Simulation summary

## Cs2PbBrI3 (space group Immm)
SevenNet-l3i5+D3(BJ) (machine-learned potential) results
remark: without LO-TO splitting
top optical phonon: 101 cm⁻¹

## Y2RuPtZn (space group Imm2, orthorhombic)
PET-OMat-S (machine-learned potential) results
remark: without LO-TO splitting
top optical phonon: 218 cm⁻¹

## Ti2NbSi2 (space group P4/mbm, tetragonal), +3% uniaxial strain along [110], other dimensions held
PET-OMat-S (machine-learned potential) results
remark: without LO-TO splitting
top optical phonon: 441 cm⁻¹

## Ca2MgO3 (space group P-3m1, trigonal)
N12 results
remark: without LO-TO splitting
top optical phonon: 566 cm⁻¹

## 10H-ZnS, +1.5% biaxial strain in the (11-20) plane
PBEsol results
remark: without LO-TO splitting
top optical phonon: 331 cm⁻¹
experiment: unstrained ZnS (F-43m): highest zone-centre phonon 277 cm⁻¹ (Raman scattering at room temperature)

## CuAl2-type Ta2Ni (space group I4/mcm, tetragonal), +1% biaxial strain in the (100) plane
PBEsol results
remark: without LO-TO splitting
top optical phonon: 331 cm⁻¹

## LaIrGe2Sn (space group I4mm, tetragonal)
PBEsol results
remark: without LO-TO splitting
top optical phonon: 253 cm⁻¹

## HfNb2Se6 (space group P-31m, trigonal)
r2SCAN+D3(BJ) results
remark: without LO-TO splitting
top optical phonon: 278 cm⁻¹